Simulation summary

Formula	Symmetry	Case	experiment	Method	Remark	Result
SnPt2S6	-	Br-on-S substitution (BrS) (next to 1 Pt and 2 Sn) in a sheet, 1 in every 18 substituted	-	HSE03	-	theoretical gap between the highest occupied and lowest unoccupied levels 1.268 eV; total spin moment per cell 1 Bohr magnetons; maximum atom-resolved spin moment 0.404 Bohr magnetons
ordered GaAs0.6Sb0.4	Cm, monoclinic	neutral vacant As site (VAs) (site 3 of 3), 30-atom host supercell, chemical potentials taken from the elemental phases	-	PBEsol	doubtful	E_form 2.33 eV
ordered Sn0.5Ge0.5O2	I41md, tetragonal	-	-	PBE0@PBE	-	theoretical bandgap energy 3.57 eV
GeSb2Te4	R3m	sheet, 1 layer	-	LDA	doubtful	electron affinity (EA) 4.36 eV
YInGa3Al3N8	Pm, monoclinic	-	-	PET-OMat-S (machine-learned potential)	-	ΔHf -0.83 eV per atom
NiW	-	film with its surfaces parallel to the (110) planes, slab thickness of about 9 Å	-	PBE	-	electronic density of states near the Fermi level (within about 0.2 eV) 0.896 states/eV per atom
Zr2CSi	Pmc21, orthorhombic	neutral Si self-interstitial (Si_i), simulation box of 32 atoms	-	PW91	-	electronic density of states near the Fermi level (within about 0.4 eV) 0.379 states/eV per atom
tetragonal BiOBr	-	-	volume = 20.64 Å³/atom (diffraction)	r2SCAN+D4	-	cell volume per atom 21.1 A^3/atom
InAl2Sb3	P3m1, trigonal	(11-20) face, thickness t = 9.0 Å	-	PBE	-	specific surface energy 0.45 J m⁻²
Li3PSeS3	Cm, monoclinic	-	-	r²SCAN	-	cell volume per atom 20.4 A^3/atom
AgGaS2	-	film with its surfaces parallel to the (110) planes, approximately 8 Å thick, indexed in the unit cell of the ordered structure	-	PBE	-	unit-cell edge length a 6.699 Å; unit-cell parameter b 6.699 Å; average distance from each atom to its closest neighbor 2.319 Å; z_max − z_min of the atomic positions 7.153 Å
MoO3-II	P21/m, monoclinic	2D sheet, 2-layer	-	rev-vdW-DF2	-	hole effective mass (harmonic mean over directions) 1.196 m_0
Pt2In3Al	Cmmm	-	-	PET-OMat-S (machine-learned potential)	-	cell volume per atom 21.3 A^3/atom
SnGe2S3Se3	P31m, trigonal	-	-	PET-MAD-S 1.6+D3(BJ) (machine-learned potential)	-	ΔHf -0.32 eV per atom
Ga3Al2PAs4	Cm, monoclinic	-	-	HSE06@PBE	-	theoretical bandgap energy 1.71 eV
Ba2YNbO6	Fm-3m, cubic	(110) face, thickness t = 11.9 Å	-	PBEsol	-	ionisation energy 5.26 eV